Calculated properties

Crystal & Space group & Theory & Remark & E_form [eV/atom] & experiment \\
\hline
tetragonal ScTaPd6 & P4/mmm & r2SCAN & doubtful: it includes the strain energy of another functional's geometry & -0.69 & - \\
orthorhombic Ba5MoV4O15 & Cmmm & PBE+U & - & -2.81 & - \\
tetragonal SnGeO4 & I-4m2 & MS2 & - & -1.75 & - \\
CoAu & R-3m & PET-OMat-S (machine-learned potential) & - & 0.31 & - \\
tetragonal Sr2HfRuO6 & P4/mmm & MACE-MPA-0 (machine-learned potential) & not the ground state & -2.70 & - \\
cubic InCoF4 & P-43m & LAK & - & -2.29 & - \\
orthorhombic Mg2HgTe3 & Imm2 & PBE & - & -0.63 & - \\
NbTe2 & R3m & RPBE & doubtful: it includes the strain energy of another functional's geometry & -0.42 & - \\
rhombohedral Co4GeSi3 & R3 & PBEsol & doubtful: it includes the strain energy of another functional's geometry & -0.59 & - \\
A15 Mo3Si & - & PBE & - & -0.32 & formation enthalpy = -125.2 kJ/mol, or -0.3244 eV/atom (298 K, combustion calorimetry) \\
rutile MoO2 & P42/mnm & PW91 & doubtful: it includes the strain energy of another functional's geometry & -1.87 & formation enthalpy = -130 kcal/mol, or -1.879 eV/atom (tetragonal, TiO2 type, 298 K) \\
rhombohedral CdNiTe2 & R-3m & PET-OMat-S (machine-learned potential) & - & -0.16 & - \\
trigonal Li18Sn5Si3 & P3m1 & PET-OMat-S (machine-learned potential) & - & -0.31 & - \\
monoclinic Ag2PdSn & Pm & revPBE & doubtful: it includes the strain energy of another functional's geometry & -0.12 & - \\
trigonal Cs4BiTaF12 & P-3m1 & PET-MAD-S 1.6+D3(BJ) (machine-learned potential) & - & -3.17 & - \\
orthorhombic Sr2Zr2Sb3Cl3 & Amm2 & PBE & - & -1.15 & - \\
In8P3NAs4 & R3m & PBEsol & - & -0.10 & - \\
cubic TiRuAgAl & F-43m & PBEsol & doubtful: it includes the strain energy of another functional's geometry & -0.33 & - \\
trigonal NbMoN2 & P-3m1 & PBE & - & -0.72 & - \\
monoclinic HfSiC2 & Cm & PET-MAD-S 1.6 (machine-learned potential) & - & -0.18 & - \\
cubic Co2PtGe & Fm-3m & PBEsol & - & -0.04 & - \\
tetragonal Sr2BiNbO6 & P4/mmm & PBE & doubtful: it includes the strain energy of another functional's geometry & -2.22 & - \\
B11 ZrAg & - & PBE & - & -0.13 & - \\
HfNF & F-43m & PET-MAD-S 1.6 (machine-learned potential) & - & -2.60 & - \\
InGaAl2Sb4 & Pmm2 & r2SCAN & doubtful: it includes the strain energy of another functional's geometry & -0.24 & - \\
rhombohedral Sn5ZnSe6 & R3 & LDA & doubtful: it includes the strain energy of another functional's geometry & -0.20 & - \\
orthorhombic Na3Li2FeO4 & Pmn2_1 & PBE+U & - & -1.78 & - \\
monoclinic HfPtSe4 & P2/m & rSCAN & doubtful: it includes the strain energy of another functional's geometry & -0.90 & - \\
tetragonal NiW & P4/mmm & LDA & - & 0.03 & - \\
tetragonal Cd2HgSe3 & I-4m2 & PBEsol & - & -0.44 & - \\
rhombohedral CaMgPBr & R3m & PBE+D3(BJ) & - & -1.40 & - \\
GaAlNP & P-6m2 & PBE & - & -0.04 & - \\